compound	space group	case	method	remark	average volume per atom [Å³ per atom]	observed
YDy	#187	+1.6% uniaxial strain along [0001]	LDA	-	29.1	-
Sn3SiO8	C2/m	-1% biaxial strain in the (001) plane	PBEsol	-	10.9	-
HgZnMgTe3	#44	-	r2SCAN	-	32.5	-
In2V2O3S3	C2	spins ferromagnetic	PBE	-	17.1	-
V2O5	#55	at 10 GPa	PW91	-	10.8	V2O5 (Pmmn) at ambient pressure: volume 12.80 Å³/atom (292 K, diffraction)
Mn2SSe	P3m1	-	SevenNet-0 (machine-learned potential)	not the ground state	24.4	-
Ti3N2O3	#36	+2.4% biaxial strain in the (001) plane	PBE	-	12.1	-
layered TiLiO2	#166	-	PET-OMat-S (machine-learned potential)	-	9.2	-